DFT results

Within HSE06@PBE, the (110) surface of zinc-blende InP [F-43m] (4.2 Å film) is found to have an electron affinity (EA) of 3.35 eV. In experiments on the (110) surface of InP (F-43m), the electron affinity is 4.4 eV ((110) face, derived from the photoelectric threshold).
The (11-20) face of ordered ZnS₀.₅Se₀.₅ [R3m] (5.8 Å thick film) was studied in DFT (PBEsol), where its electron affinity (EA) equals 3.73 eV.
The (110) face of thortveitite-type Mg₂As₂O₇ (5.2 Å thick film) was studied in HSE06@PBE, where its electron affinity (EA) equals 4.03 eV.
The (11-20) face of ordered HgS₀.₅Se₀.₅ [P3m1] (6.5 Å thick film) was studied in PBE+D4, where its electron affinity (EA) equals 4.54 eV.
Within DFT (PBE), the (100) face of HfO₂ [P4₂/nmc] (8.9 Å thick film) is found to have an electron affinity (EA) of 1.85 eV. Experimentally, HfO2 (phase not stated) has an electron affinity of 2.7 eV.
The (010) face of ordered Sc₀.₆In₀.₄N [Immm] (6.8 Å thick film) was studied in rev-vdW-DF2, where its electron affinity (EA) equals 3.02 eV.
Within DFT-LDA, an isolated sheet of InTe [R3m] (2-layer-thick film) (remark: doubtful) is found to have an electron affinity (EA) of 4.14 eV.
Within DFT-LDA, the (110) face of Sn₄PbSe₅ [I4/mmm] (9.0 Å thick film) is found to have an electron affinity (EA) of 4.13 eV.
An isolated sheet of ordered Hf₀.₅Zr₀.₅Se₁.₅Te₀.₅ [Pm] (1 monolayer) was studied in r²SCAN+rVV10, where its electron affinity (EA) equals 5.02 eV.
A (11-20) thin film of InN (around 7 angstroms thick, outermost indium swapped out for gallium) was studied in HSE06@PBE, where its electron affinity (EA) equals 4.65 eV.
The (11-20) face of Al₂NP [P3m1] (5.2 Å thick film) was studied in r2SCAN meta-GGA, where its electron affinity (EA) equals 3.71 eV.
Within HSE06 hybrid DFT, the (0001) face of beta-Si₃N₄ (5.8 Å thick film) is found to have an electron affinity (EA) of 3.43 eV. When Si3N4 (amorphous) is measured, the electron affinity is 2 eV.
The (001) surface of Sc2AlN3 [I4/mmm] (13.1 Å film) was studied in DFT (PBE), where its electron affinity (EA) equals 2.92 eV.
Within r²SCAN+SOC, the (110) face of zinc blende TaC (6.8 Å thick film) is found to have an electron affinity (EA) of 4.09 eV.
Within DFT (PBE), the (110) surface of β-HgS [F-43m] (12.5 Å film) is found to have an electron affinity (EA) of 5.04 eV.
The (110) face of CsCl-type CsI [Pm-3m] (9.9 Å thick film) was studied in revPBE+D3, where its electron affinity (EA) equals 1.39 eV. Experiment gives CsI (Pm-3m) an electron affinity of 0.1 eV.